formula	space group	functional	remark	result	measured
CrFe2CuS5	Pm, no. 6	DFT-r2SCAN	-	density 3.82 g/cm³; energy above competing phases 73 meV/atom; cohesive energy 4.12 eV/atom; states at Fermi level 0.24 per eV per atom	-
GePH4Cl3	R3m, no. 160	r²SCAN+D4	-	density 2.15 g/cm³; energy above competing phases -1 meV/atom	-
cesium cyanide (CsCN)	R3m, no. 160	DFT-r2SCAN	-	density 3.46 g/cm³; cohesive energy 4.74 eV/atom	CsCN (Pm-3m): density = 3.34 g/cm³
Sb2Te2S	P-3m1, no. 164	r²SCAN+rVV10	-	density 5.83 g/cm³; energy above competing phases 4 meV/atom; cohesive energy 2.92 eV/atom	-
SnBaK2I6	R3, no. 146	DFT-r2SCAN	-	density 3.67 g/cm³; energy above competing phases 29 meV/atom; cohesive energy 2.90 eV/atom	-
Fe2KTe3	P2_1/m, no. 11	DFT-r2SCAN	-	magnetic moment 0.0 μB per atom	-
CrCo3LiS5	R-3m, no. 166	DFT-r2SCAN	-	cohesive energy 4.19 eV/atom	-
PbC6ClF	P-1	r²SCAN+rVV10	-	shear modulus 50 GPa; Young's modulus 125 GPa	-
Bi2S2BrCl	Pmm2, no. 25	vdW-DF3-opt2	-	volume 29 Å³ per atom	-
VFe2BeB4	Pmmm	DFT-PBE	-	formation energy -0.5 eV per atom	-
Ce2Li2Si3	Cmcm, no. 63	DFT-PBE	-	formation energy -0.6 eV per atom	-
CrAuK2F6	P-3m1, no. 164	r²SCAN+U	-	formation energy -2.5 eV per atom	-
fluorite-type barium bromide	-	r²SCAN+rVV10	-	volume 38 Å³ per atom	BaBr2 (Pnma): volume = 33.90 Å³/atom (diffraction)
FeZnCu4Ge2S8	Amm2, no. 38	DFT-r2SCAN	-	largest atomic moment 3.20 μB; magnetisation 0.00 T; lead of parallel spins over the best other order -9 meV per magnetic atom	-
FeNaK3Cl6	P-1, no. 2	r²SCAN+U+rVV10	-	formation energy -1.9 eV per atom	-
TaMn2NiO6	P1, no. 1	DFT-r2SCAN	the magnetic order is undecided	largest atomic moment 3.97 μB; magnetisation 0.00 T; lead of parallel spins over the best other order -48 meV per magnetic atom	-